HfNb<sub>2</sub>Mo (Immm) / RPBE (remark: −2.70 eV on another face) / DFT-RPBE adsorption energy E<sub>ads</sub> of O: -2.309 eV
NaB6 (Pm-3m) / PBEsol / enthalpy of formation: 0.02 eV per atom
Zr4CoCu3 (P4/mmm), (001) surface, slab: large / RPBE / DFT-RPBE adsorption energy E<sub>ads</sub> of H: -0.60 eV / DFT-RPBE adsorption energy E<sub>ads</sub> of Cl: -2.51 eV / difference in energy of adsorption (H minus Cl) at the GGA-RPBE level: 1.91 eV
Y<sub>2</sub>PS (R-3m) / r2SCAN+rVV10 / enthalpy of formation: -2.17 eV per atom
FeRh5Ga4 (P4/mmm) / r2SCAN / degree of current spin polarization (negative when minority-spin dominated): 0.00 % / smallest principal value of the plasma frequency tensor: 1.88 eV / max. eigenvalue of the ω<sub>p</sub> tensor: 4.01 eV / ρλ product: 20.7 10⁻¹⁶ Ω m² / resistivity times electron mean free path along the axis where the product is smallest: 15.3 10⁻¹⁶ Ω m² / highest ρλ among the transport axes: 69.9 10⁻¹⁶ Ω m²
Ga<sub>11</sub>RuSe<sub>30</sub> (P1) / r2SCAN+rVV10 / enthalpy of formation: -0.42 eV per atom
LaY<sub>7</sub>O<sub>12</sub> (C2/c) / HSE06 / calculated E<sub>gap</sub>: 5.60 eV
BeAl<sub>2</sub>SiN<sub>4</sub>(010) surface (Pc) / band alignment in G0W0 (on r2SCAN's bands) / G0W0 ionization potential: 7.61 eV / electron affinity χ of the lowest-energy surface from G_0W_0: 0.32 eV
ordered InAs<sub>0.75</sub>P<sub>0.25</sub> (P-43m), Zn<sub>i</sub> / the study of a defect (r2SCAN+rVV10, against HSE06's band edges) / mid-gap defect formation energy in the most favourable chemical-potential limit: 0.92 eV / interstitial formation energy at mid-gap (elemental reference): 0.92 eV
Sr3CaO4 (Pm-3m) / PBE0 / calculated minimum direct band gap: 5.60 eV / mass density: 4.66 g/cm3 / decomposition energy (negative if stable): 35 meV atom⁻¹
YNb<sub>2</sub>Ga<sub>4</sub>(101) surface (I4/mmm) / RPBE / DFT-RPBE adsorption energy E<sub>ads</sub> of H: -0.34 eV / DFT-RPBE adsorption energy E<sub>ads</sub> of N: -0.66 eV / difference in energy of adsorption (H minus N) at the GGA-RPBE level: 0.32 eV
sulvanite-type Cu<sub>3</sub>NbTe<sub>4</sub> / HSE06 / hole Fermi surface complexity factor (HSE06): 2.0 / m<sub>h</sub>* in the lightest direction (HSE06): 0.46 m₀ / largest principal hole effective mass (HSE06): 0.46 m₀ / HSE06 minimum direct VB1–VB2 splitting near the VBM: 0.00 eV / assured hole Fermi surface complexity factor (HSE06): 2.0 / assured valence-band density of states effective mass at the HSE06 level: 0.72 m₀
Tb<sub>5</sub>Pd<sub>2</sub>Sb(001) surface (I4/mcm) / RPBE (remark: on the Sb side of (001), with the saddle 0.29 eV below the gas) / RPBE energy barrier for dissociative chemisorption of H<sub>2</sub>S(g): 0.00 eV
zinc metavanadate (Pbcn) / r2SCAN+U / mean atomic volume: 10.0 Å³ per atom [experimental value: ZnV2O6 (C2): volume = 11.07 Å³/atom (diffraction)]
lithium scandium bromide (C2) / r2SCAN+rVV10 / mean atomic volume: 24.2 Å³ per atom
Zr<sub>3</sub>O<sub>3</sub>N<sub>2</sub> (Cmcm) / derived from a search for surface states (r2SCAN) (remark: may differ on a face or cut of like energy) / semilocal E<sub>g</sub>(surface)/E<sub>g</sub>(bulk): 93 %